Within HSE06, orthorhombic stannous selenide [Fmm2] is found to have a calculated energy band gap of 0.0 eV. Measurements on SnSe (orthorhombic GeS type, Pnma) find a band gap of 0.9 eV.
monoclinic Ru-Rh compound Ru5Rh [Cm] was studied in r2SCAN, where its interband imaginary permittivity ε″ at 0.5 eV equals 95, its interband imaginary permittivity ε″ at 0.75 eV equals 65, its interband imaginary permittivity ε″ at 1 eV equals 53, its interband imaginary permittivity ε″ at 1.25 eV equals 44, its interband imaginary permittivity ε″ at 1.5 eV equals 45 and its interband imaginary permittivity ε″ at 2 eV equals 54.
Within r2SCAN, hexagonal Sc-Pt-Sn compound ScPtSn [P-62c] is found to have a worst-axis resistivity scaling figure of merit ρ0 × λ of 55.1 ×10⁻¹⁶ Ω m².
Within r2SCAN, tetragonal Mg-Mo-Sn compound MgMoSn4 [I4/mcm] is found to have a bulk elastic modulus of 73 GPa.
Within r²SCAN+U shifted to the HSE06 gap, trigonal PtFeSbO6 [P-31c] is found to have a real part of the refractive index at 589 nm with the electric field perpendicular to c of 2.58 and a refractive index nc at 589 nm of 2.43.
Within r²SCAN+rVV10, AuBi2 [Pa-3] is found to have a formation enthalpy of 0.0 eV per atom.
orthorhombic Sr-Pt-Au compound Sr6PtAu5 [Cmmm] was studied in r2SCAN, where its σ_abs/V for a small spherical nanoparticle in water at λ = 400–700 nm equals 29 μm²/μm³ and its σ_abs/V for a small spherical nanoparticle in water at λ = 700–1350 nm equals 15 μm²/μm³.
monoclinic yttrium gallium oxide (YGaO3) [C2/c] was studied in r2SCAN, where its shortest Ga–O bond length equals 1.81 Å and its shortest Y–O bond length equals 2.17 Å.
monoclinic cesium magnesium vanadium bromide (CsMgVBr6) [C2] was studied in HSE06, where its size of the largest magnetic moment inside any vanadium atomic sphere equals 1.84 μ_B.
cubic nickel cobalt chromium sulfide (NiCoCr4S8) [F-43m] was studied in r2SCAN, where its shear modulus of elasticity equals 40.8 GPa, its elastic modulus equals 106 GPa, its Poisson coefficient equals 0.30, its density ρ equals 4.00 g/cm^3, its K equals 90.7 GPa and its universal anisotropy index A^U equals 0.25.
Within r2SCAN, monoclinic calcium zinc fluoride (CaZnF4) [P21/c] is found to have an E_hull of 40 meV/atom, a cohesive energy per atom of 4.56 eV per atom and a density ρ of 4.06 g/cm^3.
tetragonal Ca-Zn-Ga compound Ca3ZnGa2 [P4/mmm] was studied in r2SCAN, where its formation enthalpy equals -0.4 eV per atom.
Within HSE06, monoclinic sodium lead neptunium telluride (NaPb2NpTe4) [P2/m] is found to have a calculated smallest direct gap of 1.67 eV.
ScZr3In4 [P4/mmm] was studied in r2SCAN, where its density of states at the Fermi energy equals 0.56 per eV per atom.
Within r²SCAN + SOC, trigonal strontium lanthanum neptunium oxide (SrLaNpO6) [P-31c] is found to have a SOC-induced valence-band spin splitting of 0.00 meV, an α (VB spin splitting) of 0.00 eV Å, a spin splitting ΔCB of 0.00 meV and a spin-splitting coefficient α for conduction electrons of 0.00 eV Å.
Within HSE06, monoclinic cesium magnesium molybdenum fluoride (Cs2Mg3MoF12) [C2/m] is found to have a calculated smallest direct gap of 2.36 eV.